DFT results

[PBEsol] Pb₄S₂SeTe (R-3m, no. 166): mean electron mass = 0.12 electron masses
[r2SCAN] Al₄Ni₄CoTi (Cm, no. 8): volume = 12.0 Å³ per atom
[PBEsol] In₇As₅Sb₂ (Immm, no. 71), neutral indium vacancy (V(In)) (site 3 of 4), 28-atom supercell: density of states within about 0.4 eV of the Fermi level = 0.578 states/eV per atom
[PBEsol] TlNi₂Se₂ (I4/mmm, no. 139): lattice constant a = 3.801 Å, lattice constant c = 13.16 Å, density = 8.383 g/cm³, mean distance to the nearest neighbour = 2.533 Å, shortest distance between two atoms = 2.340 Å [lab value: a = 3.87, c = 13.43 Å (ThCr2Si2-type tetragonal, 300 K, powder XRD)]
[r2SCAN] Zn₄As₂Se (Cmcm, no. 63), arsenic-site bismuth (Bi(As)) (6-fold site), 1 of 8 replaced: lattice constant a = 6.709 Å, lattice constant b = 11.29 Å, lattice constant c = 8.072 Å, mean distance from the doped site to its 6 nearest neighbours = 2.732 Å, change in volume per atom = 3.102 %
[PBEsol] Ag2Zn2Sn (P4/mbm), (100) surface, 11.7 Å film: mean distance to the nearest neighbour = 2.706 Å, distance between the film's outermost nuclei = 10.26 Å, shortest distance between two atoms = 2.506 Å
[PBEsol] HfGeO4 (Cmmm), neutral Hf-on-Ge antisite, 24-atom cell, from the pure elements: defect formation energy = -5.41 eV
[r2SCAN] In₂AuBaGe (I4mm, no. 107), neutral indium on the gold site (In(Au)), 25-atom supercell: mean outward shift of the defect site's first shell of neighbours = 0.113 Å, largest shift of a host atom = 0.115 Å
[LDA] SnAu₃In (Pmmn, no. 59): density of states within about 0.2 eV of the Fermi level = 0.414 states/eV per atom
[PBEsol] Ba2CdP2 (Cmc21), (100) surface, 4.4 Å film: theoretical band gap = 1.11 eV
[PBEsol] Pt7In3 (P-1), Au substituting for Pt (site 1 of 4), 1 in 21: density of states within about 0.4 eV of the Fermi level = 0.503 states/eV per atom
[PBEsol] Pd3CuIn2 (P4/mmm) (remark: without LO-TO splitting): top optical phonon = 189 cm⁻¹
[r2SCAN+rVV10+SOC] NiMoSrP₂ (I-4m2, no. 119), neutral strontium vacancy (V(Sr)), 25-atom supercell: density of states within about 0.4 eV of the Fermi level = 0.502 states/eV per atom
[vdW-DF-C09] PdSe₂O₅ (C2/c, no. 15), palladium-site copper (Cu(Pd)), 1 of 4 replaced: net spin moment of the cell = 1 μB, largest spin moment on one atom = 0.516 μB
[PBEsol+D3(BJ)] ZnBeS₂, (010)-oriented slab, thickness ≈ 7 Å, indexed as {110} in the underlying cubic cell: ionization potential = 6.34 eV
[r2SCAN+SOC] Ba2Zn4In3Sn (P-4m2), Au substituting for Zn (site 2 of 3), 1 in 16: density of states within about 0.4 eV of the Fermi level = 0.396 states/eV per atom
[HSE06] HfGeSe (P4/nmm), Cl substituting for Se, 1 in 16: theoretical gap between filled and empty levels = 0.000 eV
[HSE06+D3(BJ)] W₃TaSe₆Te₂ (P3m1, no. 156), tellurium-site antimony (Sb(Te)) (next to 3 Ta), 1 of 6 replaced: density of states within about 0.4 eV of the Fermi level = 0.135 states/eV per atom
[r2SCAN] YMg₅Ba₄, (110)-oriented slab, ~12 Å thick, indexed on the ordered crystal's axes, outermost Ba replaced by Sr: work function = 2.80 eV
[PBEsol] Ni₃Rh (P6₃/mmc, no. 194): net moment = 0.75 μB per atom
[HSE06] (101) FeYB surface (P4/nmm, no. 129), thickness t = 12.7 Å (remark: doubtful): work function = 4.28 eV
[PBEsol+D3] In5Ga2PSb6 (Cm), neutral Ga-on-In antisite (site 1 of 5), 42-atom cell, from the pure elements (remark: doubtful: it includes the strain energy of another functional's geometry): defect formation energy = -0.08 eV
[HSE03] (11-20) Sn₂AgAuCo surface (P3m1, no. 156), thickness t = 4.3 Å (remark: doubtful: the cells may differ in a second way, such as a distortion that only some of them made, so their differences needn't come from the stated change): work function = 4.06 eV
[PBEsol] Co₂V (C2/m, no. 12): net moment = 0.41 μB per atom